{"compound": "YRh3Ga2", "space_group": "P6/mmm", "method": "PBEsol", "formation energy from the elements [eV atom⁻¹]": -0.77}
{"compound": "ZnPS3", "space_group": "R-3", "method": "evGW0@PBEsol", "calculated E_gap [eV]": 3.51, "experiment": "ZnPS3 (C2/m): band gap 3.3 eV (optical absorption)"}
{"compound": "ZrRuSi2", "space_group": "R-3m", "system": "on the lattice of ZrCoSi2", "method": "PBEsol", "in-plane ρ0 × λ (⊥ c) [10⁻¹⁶ Ω m²]": 11.28, "bulk resistivity × MFP, c direction [10⁻¹⁶ Ω m²]": 20.26}
{"compound": "orthorhombic In2S2Se", "space_group": "Immm", "system": "in the Sc2S2Se lattice", "method": "HSE06", "mean nearest-neighbor separation [Å]": 2.596, "average of the 6 shortest interatomic distances from the In site [Å]": 2.614}
{"compound": "monoclinic MgAgAl4", "space_group": "C2/m", "method": "MACE-MPA-0 (machine-learned potential)", "cell volume per atom [Å^3/atom]": 17.4}
{"compound": "orthorhombic Sc3AlN4", "space_group": "Pmmn", "method": "r2SCAN", "remark": "without LO-TO splitting", "highest Γ-point phonon frequency [cm⁻¹]": 736}
{"compound": "orthorhombic ScInO3", "space_group": "Pna21", "method": "mBEEF", "electron band mass [mₑ]": 0.39}
{"compound": "6H-carborundum", "method": "LDA (VWN)", "calculated smallest direct gap [eV]": 3.084, "experiment": "SiC (3C, F-43m): smallest direct gap 6.0 eV (298 K)"}
{"compound": "tetragonal Rb3KTe2", "space_group": "P-4m2", "method": "PET-MAD-S 1.6 (machine-learned potential)", "GH [GPa]": 6.00, "VRH-averaged elastic modulus E [GPa]": 15.53, "C11 [GPa]": 20.64, "C12 [GPa]": 9.21, "C13 [GPa]": 7.79, "C33 [GPa]": 22.00}
{"compound": "monoclinic LiSn2I5", "space_group": "C2", "method": "optB88-vdW", "calculated smallest direct gap [eV]": 1.521}
{"compound": "monoclinic TaSn3S5Se3", "space_group": "Pm", "method": "HSE06", "DOS within ~0.4 eV of EF [states/eV per atom]": 0.134}
{"compound": "GaAu2Sb", "space_group": "R-3m", "method": "r2SCAN", "volumetric mass density [g/cc]": 11.67, "mean nearest-neighbor separation [Å]": 2.715, "lattice constant a [Å]": 4.067, "unit-cell parameter c [Å]": 17.45, "average of the 6 shortest interatomic distances from the Ga site [Å]": 2.663}
{"compound": "orthorhombic MgHg2Se3", "space_group": "Cmc21", "method": "PBEsol", "ΘD (elastic) [K]": 160.1}
{"compound": "monoclinic Na4AuI2Cl", "space_group": "P2/m", "method": "LDA", "formation energy from the elements [eV atom⁻¹]": -1.22}
{"compound": "orthorhombic IrCuAl2", "space_group": "Cmme", "method": "r2SCAN+SOC", "cell volume per atom [Å^3/atom]": 13.3}
{"compound": "spinel Ge2SiN4", "system": "under biaxial strain of +1% in the (111) plane", "method": "PBEsol", "softest optical mode frequency at q = 0 (negative if unstable) [cm⁻¹]": 139.8, "κl,avg (300 K) [W/(m K)]": 41.75, "lattice thermal conductivity κ⊥ (normal to c) at 300 K [W/(m K)]": 41.25, "c-axis lattice thermal conductivity at 300 K [W/(m K)]": 42.75, "direction-averaged lattice contribution to the thermal conductivity at 300 K with every element isotopically pure [W/(m K)]": 44.11}
{"compound": "triclinic Cs2KRbAgAuP2", "space_group": "P1", "method": "SevenNet-l3i5 (machine-learned potential)", "GH [GPa]": 4.94, "VRH-averaged elastic modulus E [GPa]": 13.22, "highest Γ-point phonon frequency of the simulation cell [cm⁻¹]": 296.7, "formation energy referenced to the Pm phases of Cs2KRbAu2P2 and Cs2KRbAg2P2 [meV atom⁻¹]": 3.951, "Poisson's ratio (Hill)": 0.339, "longitudinal acoustic velocity (polycrystalline average) [km s⁻¹]": 2.096}
{"compound": "tetragonal Pt2CdAl", "space_group": "P4/mmm", "method": "PBEsol+SOC", "remark": "doubtful", "mean Fermi speed [10⁵ m/s]": 7.250}
{"compound": "orthorhombic ZrTa3Zn2", "space_group": "Fmm2", "method": "PET-OMat-S (machine-learned potential)", "bulk modulus B0 [GPa]": 154}
{"compound": "orthorhombic TiFe2Co2Au", "space_group": "Imm2", "system": "under biaxial strain of +1% in the (001) plane", "method": "PBEsol", "remark": "doubtful", "DOS within ~0.2 eV of EF [states/eV per atom]": 0.789, "spin polarisation of the electronic states near the Fermi level [%]": -36.25, "highest spin magnetic moment among all atomic sites [Bohr magnetons]": 2.168, "elastic strain energy [meV atom⁻¹]": 2.437, "average in-plane stress (tensile positive) [GPa]": 3.138}
{"compound": "Rb2CdF4", "space_group": "I4/mmm", "system": "-0.8% biaxial strain in the (001) plane", "method": "PBEsol", "calculated smallest direct gap [eV]": 4.828}
{"compound": "hexagonal Y2Ag2Te", "space_group": "P-6m2", "method": "LDA", "formation energy from the elements [eV atom⁻¹]": -0.66}
{"compound": "CdZn3S2Te2", "space_group": "Pm", "method": "PBEsol", "softest optical mode frequency at q = 0 (negative if unstable) [cm⁻¹]": 41.62}
{"compound": "RaAlInTe4", "space_group": "I222", "system": "+2.4% uniaxial strain along [100], other dimensions held", "method": "PBEsol", "remark": "without LO-TO splitting", "highest Γ-point phonon frequency [cm⁻¹]": 298}